First-principles data

Ag2 Al1 Cu2 [I4/mmm, No. 139] by r²SCAN -> volume 14.4 Å³/atom
S4 Sn1 Ti1 [P-3m1, No. 164] by rev-vdW-DF2 -> volume 21.1 Å³/atom
F1 K3 Te1 [Pm-3m, No. 221] by AM05 -> volume 29.2 Å³/atom
Al3 Hf2 Zn1 [R-3m, No. 166] by SCAN+rVV10 -> volume 16.5 Å³/atom
α-lithium nitridoborate, at 15 GPa by HSE06 -> volume 7.9 Å³/atom; vs observed: Li3BN2 (P42/mnm) at ambient pressure: volume 9.45 Å³/atom (diffraction)
Cu2 Ga1 La1 Ti1 [I-4m2, No. 119] by PBEsol -> volume 18.0 Å³/atom
Ag1 Cd1 H6 Ir1 [F-43m, No. 216] by PBEsol -> volume 8.9 Å³/atom
CsCl-type caesium iodide, at 1 GPa by SCAN -> volume 45.6 Å³/atom; vs observed: CsI (Pm-3m) at ambient pressure: volume 47.62 Å³/atom (diffraction)
AlP (aluminium phosphide) [P4$_2$/mnm, No. 136], +3% uniaxial strain along [001] by PBEsol -> volume 21.6 Å³/atom
C1 N1 Nb2 Ta2 [P3m1, No. 156] by LDA -> volume 13.3 Å³/atom
RaNaSF [P4/nmm] by MS-PBEl -> volume 24.6 Å³/atom
Bi2 O4 Sr1 [R-3m, No. 166] by vdW-DF3-opt2 -> volume 19.4 Å³/atom
Sr$_2$GeO$_4$ (strontium orthogermanate) [P2$_1$/m, No. 11], at 4 GPa by r2SCAN+D3(BJ)-ATM -> volume 14.6 Å³/atom
Mg1 O6 Zn5 [P-3m1, No. 164], at 12 GPa by HSEsol -> volume 9.0 Å³/atom
BeCdSn2SbAs3 [Cm], -3.6% biaxial strain in the (001) plane by SevenNet-0 (machine-learned potential) -> volume 26.7 Å³/atom
Ba2 La1 Nb1 O6 [C2/m, No. 12], +2% uniaxial strain along [100] by HSE06 -> volume 16.2 Å³/atom; vs observed: unstrained Ba2 La1 Nb1 O6 (C2/m): volume 15.61 Å³/atom (300 K, diffraction)
S3 Se2 Sn3 Te1 [R3, No. 146] by SCAN+rVV10 -> volume 25.8 Å³/atom
K1 La1 O2 [P6$_3$/mmc, No. 194] by PBEsol -> volume 18.3 Å³/atom; vs observed: K1 La1 O2 (R-3m): volume 18.49 Å³/atom (diffraction)
Li2HgGeS2Se2 [C2] by PET-OMat-S+D3(BJ) (machine-learned potential) -> volume 22.2 Å³/atom
half-Heusler NbRuSb [F-43m], -1.2% biaxial strain in the (001) plane by MACE-MPA-0 (machine-learned potential) -> volume 19.4 Å³/atom
Ga2 P1 Sb1 [R3m, No. 160], -2.4% biaxial strain in the (0001) plane by PBEsol -> volume 23.3 Å³/atom
ScHfC2 [P63/mmc] by OFR2 -> volume 12.5 Å³/atom
Cu1 Lu3 O6 [P-1, No. 2], +1% uniaxial strain along [100] by r2SCAN+D4 -> volume 12.1 Å³/atom
Hg2 Pb2 Te7 Zn3 [R3m, No. 160] by PET-OMat-S (machine-learned potential) -> volume 36.4 Å³/atom